DFT-r2SCAN predicts that the (01-12) surface of SnGe (R-3m) has a specific surface energy of 0.86 J/m².
DFT-r2SCAN gives the (201) surface of ScPtAl (Pnma) a vacuum work function of 3.80 eV.
r2SCAN+rVV10 predicts that InSb10Te (P3m1) has a formation energy of -0.06 eV/atom.
DFT-r2SCAN predicts that Al4Ba3O9 (P-1) (temperature: 300) has a largest principal value of the lattice thermal conductivity tensor at 300 K calculated with the r²SCAN functional of 3.01 W/m·K, a mean κ_lat at 300 K with no phonon–isotope scattering (r2SCAN phonon BTE) of 2.62 W/m·K, a fractional four-phonon contribution to the inverse lifetime of heat-carrying phonons at 300 K from Boltzmann transport theory at the r2SCAN level of 9.4 %, a thermal-conductivity-weighted median phonon mean free path at 300 K from r2SCAN BTE calculations of 45.8 nm, an a-axis lattice thermal conductivity at 300 K (r2SCAN, phonon BTE) of 2.32 W/m·K and a BTE-calculated b-direction phonon thermal conductivity κph at 300 K in r2SCAN of 2.60 W/m·K.
DD-RSH-CAM with spin-orbit coupling predicts that ZnTiN2 (P3m1) has a calculated Eg^dir − Eg (DD-RSH-CAM) of 0.42 eV.
Boltzmann equation in r2SCAN gives ordered In0.25Ga0.75N (I-42m) (temperature: 300) a r2SCAN direction-averaged lattice thermal conductivity κL at 300 K of 84.2 W/m·K, a lattice thermal conductivity along the least conductive direction at 300 K (BTE, r2SCAN) of 81.87 W/m·K, a lattice thermal conductivity anisotropy ratio κ_max/κ_min at 300 K (BTE, r2SCAN) of 1.04, an average relative linewidth ⟨Γ/ω⟩ at 300 K from the r2SCAN phonon Boltzmann equation of 0.20 % and an off-diagonal share of the lattice thermal conductivity at 300 K from r2SCAN Boltzmann transport of 0.00 %. In experiments on In0.25Ga0.75N (alloy, P63mc), the thermal conductivity is 2.8 W/(m K) (film, 608 nm, 295 K, time-domain thermoreflectance).
DFT-r2SCAN gives Ag3In14Rh12 (P-3m1) a ρ_calc of 10.54 g/cc, a ΔE vs. competing phases of 21 meV/atom, a cohesive energy of 4.13 eV/atom and a total DOS at the Fermi energy of 0.24 per eV per atom.
DFT-r2SCAN predicts that NaLiMg2Al(PO4)3 (Iba2) has a net magnetic moment μ of 0.00 Bohr magnetons per atom.
r2SCAN, of the electrons alone, at long wavelengths gives BrFGe (Pna21) a birefringence of 0.100 and an index of refraction of 1.893.
DFT-HSE06 predicts that GaHfNbO6 (Pc) has a net magnetic moment μ of 0.00 Bohr magnetons per atom.
r2SCAN+U predicts that FeO2 (C2/m) has a net magnetic moment μ of 0.00 Bohr magnetons per atom.
DFT-r2SCAN predicts that the (0001) surface of Mg2BeN2 (R-3m) has a specific surface energy of 1.06 J/m².
DFT-r2SCAN gives Al4Ge3O12 (C2/m) a ρ_calc of 4.68 g/cc, a ΔE vs. competing phases of 22 meV/atom and a cohesive energy of 5.75 eV/atom.
r2SCAN+U gives BaMoO4 (P21/c) a ρ_calc of 4.66 g/cc and a ΔE vs. competing phases of 35 meV/atom. As measured, BaMoO4 (scheelite, I41/a) has a density of 4.975 g/cm³.
phonons at Γ and the response to a field (r2SCAN+rVV10) gives CdSb2 (Pna21) a static relative permittivity supplied to AMSET of 13.4 and an effective polar optical phonon energy ħω_po of 13 meV.
r2SCAN+rVV10 gives CaS2Se2SnSr2 (Cm) a formation energy of -1.92 eV/atom.
DFT-r2SCAN gives BeAl31As32 (P-43m) a rigidity modulus of 39 GPa and a Young's modulus of 100 GPa.
DFT-r2SCAN gives Na4O5W (P-1) a ρ_calc of 5.01 g/cc, a ΔE vs. competing phases of -138 meV/atom and a cohesive energy of 4.83 eV/atom.
r2SCAN+U+rVV10 gives 3R-CuFeO2 a V/N of 11.3 Å3/atom. Experiment gives it a volume of 11.41 Å³/atom (diffraction).
r2SCAN+rVV10 gives CsLaTe2 (R-3m) a V/N of 42.9 Å3/atom.
r2SCAN+rVV10 gives OSi3Y (P-3m1) a net magnetic moment μ of 0.00 Bohr magnetons per atom.
r2SCAN+U predicts that MgO2V (I41/amd) (remark: without scattering by spins) has a lattice thermal conductivity along the a axis at 300 K from the Boltzmann transport equation with r2SCAN+U of 33.80 W/m·K, a r2SCAN+U phonon thermal conductivity in the b direction at 300 K from the Boltzmann transport equation of 33.80 W/m·K, a c-axis lattice thermal conductivity at 300 K from the Boltzmann transport equation with r2SCAN+U of 32.64 W/m·K, a r2SCAN+U Boltzmann-transport lattice thermal conductivity κl along the highest-κ direction at 300 K of 33.80 W/m·K and an orientation-averaged κph at 300 K with all elements monoisotopic (Boltzmann transport, r2SCAN with a Hubbard U correction) of 34.10 W/m·K.
DFT-r2SCAN predicts that GaS (Pnnm) has a formation energy of -0.71 eV/atom. Experimentally, GaS (P63/mmc) has a formation enthalpy of -46.4 kcal/mol, or -1.01 eV/atom (298 K, combustion calorimetry).
DFT-r2SCAN gives calcite-type AlBO3 (temperature: 300) a lattice thermal conductivity κL in the c direction at 300 K from the phonon BTE with the r2SCAN functional of 42.60 W/m·K.
DFT-r2SCAN predicts that a Hf2N3Nb3O9Ti(301) slab (P21) has a specific surface energy of 1.52 J/m².
DFT-r2SCAN gives Cu3S6Sc2Y (P2/m) a V/N of 18.9 Å3/atom.
DFT-r2SCAN gives IrO16Ru7 (Immm) a bandwidth of hyperbolic dispersion of 0.00 eV, a chroma C* of 22, a CIE L* of 63, a redness (a*) of 14, a CIE b* of 17 and a smallest eigenvalue of the plasma frequency tensor of 2.30 eV.
DFT-r2SCAN gives an IRb2Sb2Zn2(105) slab (I4/mmm) a specific surface energy of 0.26 J/m².
DD-RSH-CAM with spin-orbit coupling predicts that LiCaCuSiS4 (P31) has a calculated band gap of 4.58 eV.
r2SCAN+rVV10 gives Y5Bi4Te5 (I4/mmm) a net magnetic moment μ of 0.00 Bohr magnetons per atom.
DFT-r2SCAN predicts that an alpha-CdP2(111) slab (remark: may be polar) has a specific surface energy of 0.69 J/m².
r2SCANh, of the electrons alone, at long wavelengths gives TiO2 (Pbcn) a birefringence of 0.118 and an index of refraction of 2.507. As measured, TiO2 (phase not stated) has a size of the birefringence of 0.287 (single crystal) and a refractive index of 2.71 (average index).